Calculated properties

According to GGA-PBEsol, Ga2S3 in R-3 (remark: without LO-TO splitting) has a highest Γ-point phonon frequency of 344 cm⁻¹. As measured, Ga2S3 (Cc) has a highest zone-centre phonon of 407 cm⁻¹ (powder, Raman scattering). According to r²SCAN, alpha-Si3N4 in No. 159 (remark: without LO-TO splitting) has a highest Γ-point phonon frequency of 1037 cm⁻¹. In the lab, Si3N4 (P31c) shows a highest zone-centre phonon of 1034 cm⁻¹ (powder, Raman spectroscopy at room temperature). According to GGA-PBEsol, ordered Ba0.5Sr0.5Te in No. 166 (uniaxial [11-20] strain of +1.5%) (remark: without LO-TO splitting) has a highest Γ-point phonon frequency of 132 cm⁻¹. According to HSE, Zn2Ti in No. 189 (remark: without LO-TO splitting) has a highest Γ-point phonon frequency of 265 cm⁻¹. At the GGA-PBEsol level, Ti2SiC in No. 123 (uniaxial [100] strain of +1%) (remark: without LO-TO splitting) shows a highest Γ-point phonon frequency of 548 cm⁻¹. At the GGA-PBEsol level, W4Zn3CdO16 in No. 3 (remark: without LO-TO splitting) shows a highest Γ-point phonon frequency of 879 cm⁻¹. According to BLYP, BeHgCdSe3 in Imm2 (remark: without LO-TO splitting) has a highest Γ-point phonon frequency of 431 cm⁻¹. According to SevenNet-l3i5 (machine-learned potential), SbTlF6 in No. 148 (remark: without LO-TO splitting) has a highest Γ-point phonon frequency of 596 cm⁻¹. According to MACE-MPA-0 (machine-learned potential), Sc4IrPd3 in P4/mmm (remark: without LO-TO splitting) has a highest Γ-point phonon frequency of 246 cm⁻¹. According to GGA-PBEsol, AlMgCa in No. 129 (at a pressure of 2 GPa) (remark: without LO-TO splitting) has a highest Γ-point phonon frequency of 281 cm⁻¹. According to GGA-PBEsol, ZnBe4S5 in No. 160 (remark: without LO-TO splitting) has a highest Γ-point phonon frequency of 647 cm⁻¹. At the HSE level, CdLi2SiSe4 in No. 82 (uniaxial [100] strain of -1.6%) (remark: without LO-TO splitting) shows a highest Γ-point phonon frequency of 421 cm⁻¹. According to rVV10, GaCl2I in No. 12 (at a pressure of 3 GPa) (remark: without LO-TO splitting) has a highest Γ-point phonon frequency of 393 cm⁻¹. According to r²SCAN, Mg3K2GeP4 in No. 21 (remark: without LO-TO splitting) has a highest Γ-point phonon frequency of 386 cm⁻¹. According to r²SCAN, Cd2BeSe3 in No. 156 (remark: without LO-TO splitting) has a highest Γ-point phonon frequency of 547 cm⁻¹. According to SevenNet-l3i5 (machine-learned potential), InV3 in No. 65 (remark: without LO-TO splitting) has a highest Γ-point phonon frequency of 258 cm⁻¹.